| Formula | Symmetry | System | Functional | Remark | Result | lab value |
|---|---|---|---|---|---|---|
| ScAlB2N4 | Pm | - | DD-RSH-CAM | - | calculated electronic band gap 4.21 eV | - |
| ZrRhBi | F-43m | +2% biaxial strain in the (001) plane | r2SCAN meta-GGA | - | strain energy 11.78 meV atom⁻¹; mean biaxial stress (tension positive) 4.220 GPa | - |
| tetragonal LaCuGa₂Al₄ | P4/mmm, #123 | constrained to the LaAuGa₂Al₄ lattice | r2SCAN meta-GGA | - | phonon-limited basal-plane resistivity at 300 K 22.01 μΩ cm; phonon contribution to the c-axis resistivity at 300 K 31.94 μΩ cm; electron-phonon coupling parameter 0.317; electronic mean free path at T = 300 K 10.77 nm | - |
| Ruddlesden-Popper Ba₂SnO₄ | I4/mmm, #139 | +1.6% (001) biaxial strain | TM | - | atomic volume 16.8 Å^3/atom | unstrained Ba2SnO4 (I4/mmm): volume = 16.17 Å³/atom (diffraction) |
| orthorhombic Ba₃Sn₂O₇ | Cmmm, #65 | - | MACE-MPA-0+D3(BJ) (machine-learned potential) | - | formation energy per atom -2.46 eV atom⁻¹ | - |
| Au4Zn | I4/mmm | - | DFT (PBEsol) | - | formation energy per atom -0.10 eV atom⁻¹ | - |
| RbAgAu2Se2 | C2/m | on the lattice of CsAgAu2Se2 | r2SCAN meta-GGA | without LO-TO splitting | ω_max(Γ) 242 cm-1 | - |
| orthorhombic In₂Ga₂N₃As | Pmm2, #25 | - | r2SCAN meta-GGA | - | unit-cell edge length a 3.480 Å; unit-cell edge length b 3.609 Å; cell length c 10.12 Å; calculated density 6.354 g/cm3; average nearest-neighbor distance 2.099 Å; smallest first-neighbour distance of nitrogen 2.004 Å | - |